First-principles data

1. Ti5Sn2S12 (space group C2/m): r2SCAN+rVV10 density 3.58 g/cm³, energy above competing phases 32 meV/atom, cohesive energy 4.88 eV/atom
2. Ni$_{4}$GaGe (space group Pmn2$_{1}$, #31): DFT-r2SCAN density 9.13 g/cm³, energy above competing phases -3 meV/atom, cohesive energy 4.53 eV/atom, states at Fermi level 0.35 per eV per atom
3. β-SbO2 (space group C2/c): r2SCANh computed least direct gap 3.67 eV, density 6.68 g/cm³, energy above competing phases -85 meV/atom [experiment: SbO2 (phase not stated): density = 6.641 g/cm³ (powder, specific gravity, heated at 740-830 C for 21 h); SbO2 (Pna21): band gap = 3.26 eV (powder, UV-vis absorption at room temperature)]
4. ordered MnSe$_{0.4}$S$_{0.6}$ (space group R$\bar{3}$m, #166): r2SCAN+rVV10 magnetic moment 0.00 μB/atom
5. BaMgSiO$_{4}$ (space group P6$_{3}$, #173): DFT-r2SCAN magnetic moment 0.00 μB/atom
6. NaHfI$_{5}$ (space group P$\bar{1}$, #2): DFT-r2SCAN volume 41.7 Å³/atom
7. Rh$_{3}$Be$_{5}$Si (space group Amm2, #38): DFT-r2SCAN magnetic moment 0.00 μB/atom
8. CoMnN$_{2}$ (space group Pna2$_{1}$, #33): DFT-r2SCAN largest atomic moment 2.34 μB, magnetisation 0.00 T, size of the spin polarisation at Fermi level 100 %
9. V$_{8}$O$_{9}$ (space group Cm, #8): r2SCAN+U density 5.27 g/cm³, energy above competing phases 30 meV/atom
10. Tl$_{2}$LaBr$_{5}$ (space group Pnma, #62): rev-vdW-DF2 energy to give off solid Br 1.82 eV per Br atom
11. Pa$_{2}$IrSb$_{4}$ (space group P$\bar{4}$m2, #115): DFT-PBE magnetic moment 0.00 μB/atom
12. BaSr(CO3)2 (space group R3m): r2SCAN+rVV10 formation energy -2.47 eV/atom